First-principles data

orthorhombic Mg8IrIn2 (space group Immm) by r²SCAN -> mean Bader basin volume (Mg) 7.9 Å³, mean Bader basin volume (Ir) 62.5 Å³, mean Bader basin volume (In) 52.8 Å³
rhombohedral TlPuBr6 (space group R-3) by r2SCAN+rVV10 shifted to the HSE06 gap -> refractive index at 589 nm (across c) 2.28, refractive index at 589 nm (along c) 2.57
Sc4TiIn3 (space group I4/mmm) by r²SCAN -> computed band gap 0.0 eV
RhZnAl2 (space group I-4m2) by r²SCAN -> reflectance (450 nm) 44 %, reflectance (550 nm) 44 %, reflectance (633 nm) 48 %, reflectance (650 nm) 48 %
rhombohedral NbSeS (space group R3m) by r2SCAN+rVV10 -> electron effective mass 3.10 electron masses
rhombohedral Tl4Dy3TmS8 (space group R-3m) by r2SCAN+rVV10 -> formation energy -1.7 eV per atom
triclinic C5H5CoN5O3 (space group P-1) by r2SCAN+rVV10 -> volume 9 Å³ per atom; vs lab value: volume = 9.97 Å³/atom (294 K, diffraction)
cubic Cs2TlLuF6 (space group Fm-3m) by r²SCAN -> nearest neighbours (Lu–F) 2.13 Å, nearest neighbours (Tl–F) 2.66 Å, nearest neighbours (Cs–F) 3.39 Å
Cu6Au12Ge (space group R-3) by r²SCAN -> electrons per atom (filled shells, Cu 3d) 9.8, band centre from the Fermi level (filled shells, Cu 3d) -2.41 eV, electrons per atom (filled shells, Au 5d) 9.7, band centre from the Fermi level (filled shells, Au 5d) -4.69 eV, electrons per atom (filled shells, Ge 4s) 1.8, band centre from the Fermi level (filled shells, Ge 4s) -8.17 eV
triclinic CoAu2(CN)8·8H2O (space group P-1) by r2SCAN+rVV10 -> formation energy -0.4 eV per atom
tetragonal SrEuCu2Se2F2 (space group P4mm) by r²SCAN -> electron mass (in the ab plane) 0.25 m_e, electron mass (along c) 0.39 m_e
monoclinic CdReO4F (space group C2/m) by r2SCAN shifted to the HSE06 gap -> refractive index at 589 nm (at 26° from a) 1.84, refractive index at 589 nm (at 45° from c) 1.87, refractive index at 589 nm (along b) 1.87
monoclinic La2PtSn2 (space group C2/m) by r²SCAN -> unscreened plasma energy of free electrons 2.19 eV, least unscreened plasma energy over polarisations 1.73 eV, lowest plasmon 12.57 eV, sunlight absorbed by an opaque piece 51 %, daylight through a 10 nm film 26 %, width of hyperbolic range 0.00 eV
monoclinic CaLaY2Se4 (space group P2/m) by r2SCAN+rVV10 -> resistivity times mean free path along worst axis 19.2 ×10⁻¹⁶ Ω m²
MgRhSn2 (space group Cmcm) by r²SCAN -> field gradient Vzz (Sn) 11.9 ×10²¹ V/m², field gradient's asymmetry (Sn) 0.18
monoclinic Ba2Pt6InGe (space group C2/m) by r²SCAN -> nearest neighbours (Pt–Ge) 2.48 Å, nearest neighbours (Pt–In) 2.70 Å, nearest neighbours (Ba–Pt) 3.25 Å
tetragonal CaY2Pt2 (space group P4/mbm) by r²SCAN -> colour CIELAB (L*) 76, colour CIELAB (a*) 5, colour CIELAB (b*) 9, colour CIELAB (C*) 10
tetragonal CaIr4Si2 (space group P42/mnm) by r²SCAN -> resistivity times mean free path along worst axis 25.4 ×10⁻¹⁶ Ω m²
triclinic Na2Sb5O3(SCN)2F9 (space group P-1) by r2SCAN+rVV10 -> nearest neighbours (C–N) 1.18 Å, nearest neighbours (C–S) 1.61 Å, nearest neighbours (Sb–F) 1.96 Å, nearest neighbours (Sb–O) 1.98 Å, nearest neighbours (Na–F) 2.22 Å
monoclinic HfZr2Ni2Pd2P4 (space group Pm) by r²SCAN -> electrons per atom (filled shells, Hf 5d) 3.1, band centre from the Fermi level (filled shells, Hf 5d) -3.61 eV, electrons per atom (filled shells, Zr 4d) 3.1, band centre from the Fermi level (filled shells, Zr 4d) -3.26 eV, electrons per atom (filled shells, Ni 3d) 8.9, band centre from the Fermi level (filled shells, Ni 3d) -2.65 eV
monoclinic BaPtAuBi2 (space group P21/m) by r2SCAN+rVV10 -> reflectance (450 nm) 47 %, reflectance (550 nm) 47 %, reflectance (633 nm) 49 %, reflectance (650 nm) 50 %
tetragonal CaPt2Ga2 (space group I4/mmm) by r²SCAN -> absorption of a small sphere in water (400 to 700 nm) 27 μm²/μm³, absorption of a small sphere in water (700 to 1350 nm) 4.6 μm²/μm³
Ba3Ag3In8 (space group Immm) by r²SCAN -> states at the Fermi level per eV per atom of its element (Ba 5d) 0.54, states at the Fermi level per eV per atom of its element (Ag 4d) 0.044, states at the Fermi level per eV per atom of its element (In 5s) 0.051, states at the Fermi level per eV per atom of its element (In 5p) 0.34
monoclinic Y2Rh2Si (space group C2/c) by r²SCAN -> elastic constant (C44) 25.6 GPa, elastic constant (C55) 42.4 GPa, elastic constant (C66) 52.6 GPa, elastic constant (C15) -20.6 GPa, elastic constant (C25) 15.0 GPa, elastic constant (C35) -4.2 GPa
RhGeS3 (space group C2/m) by HSE -> computed band gap 1.1 eV
triclinic Mg4GaBi2 (space group P1) by r²SCAN -> mean Bader basin volume (Mg) 8.4 Å³, mean Bader basin volume (Ga) 42.5 Å³, mean Bader basin volume (Bi) 48.1 Å³
orthorhombic Rb2LiTaSe4 (space group Fddd) by r2SCAN+rVV10 -> formation energy -1.3 eV per atom
monoclinic Sc2Hf6Zr (space group C2/m) by r²SCAN -> plasma frequency 2.90 eV, rms Fermi velocity 3.04 ×10⁵ m/s, resistivity times mean free path 18.8 ×10⁻¹⁶ Ω m², lowest plasma frequency 2.56 eV, highest plasma frequency 3.41 eV, resistivity times mean free path along best axis 14.1 ×10⁻¹⁶ Ω m²
monoclinic Mg2RhSn2 (space group C2/m) by r²SCAN -> absorption of a small sphere in water (400 to 700 nm) 17 μm²/μm³, absorption of a small sphere in water (700 to 1350 nm) 5.8 μm²/μm³
tetragonal ZrGeO4 (space group I41/amd) by r²SCAN -> hole mass (in the ab plane) 2.0 m_e, hole mass (along c) 5.6 m_e
Au3Ga2 (space group Pnma) by r²SCAN -> mean Bader charge (Au) -0.48 e, mean Bader charge (Ga) 0.72 e
orthorhombic Gd2Ti2O7 (space group Cmc21) by r²SCAN -> volume 12 Å³ per atom